DFT results

[r²SCAN] Cd2PbS2Te in Imm2, #44: lowest optical phonon frequency at Γ (imaginary shown as negative) = 30.38 cm^-1
[r²SCAN+D3(BJ)-ATM] RbP3 in I4/mcm, #140: static dielectric constant κ = 6.8
[PBEsol] InGa2P2Sb in Imm2, #44, uniaxial strain ∥ [010]: -1.5%: strain energy E_s = 1.726 meV atom⁻¹, uniaxial tensile stress (negative in compression) = -1.522 GPa
[r²SCAN+SOC] Cs2KIrH6 in Fm-3m, #225: average electron effective mass = 0.83 mₑ
[rev-vdW-DF2] Rh2PdAuNi4Ge4 in I4mm, #107, (001)-plane biaxial strain: -0.8%: N(E) within ~0.4 eV of E_F = 0.308 states/eV per atom
[MACE-MPA-0 (machine-learned potential)] Ga6ScAlO12 in R-3, #148: elastic stiffness constant C44 = 88.40 GPa, maximum phonon frequency at Γ (simulation cell) = 687.0 cm^-1, VRH Poisson's ratio = 0.333, v_L (polycrystal) = 7.044 km/s, polycrystalline transverse sound velocity = 3.523 km/s, θ_D from the mean sound velocity = 539.6 K
[LDA] Sn2HfF8 in C2/m, #12: atomic volume = 15.7 Å³ per atom
[optPBE-vdW] SnGe in P-6m2, #187, -3% [0001] uniaxial strain, lateral dimensions fixed: computed electronic band gap = 0.00 eV
[LDA] Hg4S3Te in Amm2, #38 (remark: without LO-TO splitting): top zone-centre optical mode = 274 cm^-1
[vdW-DF-C09] Hf2PtSe3Te3 in Cm, #8, -3% [010] uniaxial strain, lateral dimensions fixed (remark: doubtful: the gap is so narrow that the bands may be crossed or inverted): computed minimum direct band gap = 0.238 eV
[r²SCAN+D3(BJ)+SOC] La2TiNbGe2 in P-4m2, #115: atomic volume = 23.1 Å³ per atom
[PBEsol] AlSiCN in P3m1, #156, under biaxial strain of +2.4% in the (0001) plane, other dimensions fixed (remark: without LO-TO splitting): top zone-centre optical mode = 739 cm^-1
[OFR2] L10 VPt, (100)-plane biaxial strain: +1.5%: N(E) within ~0.2 eV of E_F = 0.694 states/eV per atom, average electron speed at the Fermi level = 4.538 10⁵ m/s, strain energy E_s = 11.22 meV atom⁻¹, mean in-plane stress σ_∥ (positive = tensile) = 8.801 GPa
[r²SCAN] HfNb2MoO6 in R3, on the lattice of HfV2MoO6 (remark: doubtful: the cells may be in different spin or electronic states, so their differences needn't come from the stated change): N(E) within ~0.2 eV of E_F = 0.520 states/eV per atom
[HISS] alpha-ZnP2 in P43212, -2.25% uniaxial strain along [001], other dimensions held: computed minimum direct band gap = 2.416 eV [experiment: unstrained ZnP2 (P41212): smallest direct gap = 2.46 eV (optical spectra)]
[r²SCAN] ZnSnAsSb in I2_12_12_1, #24: atomic volume = 28.4 Å³ per atom